Computed values

rSCAN run on ZnO (space group F-43m) finished: mean atomic volume = 11.8 Å^3/atom [expt.: ZnO (P63mc): volume 11.90 Å³/atom (298 K, diffraction)]
GGA-PBEsol run on tetragonal BiCaNSr2 (space group P4/mmm) finished: mean atomic volume = 26.2 Å^3/atom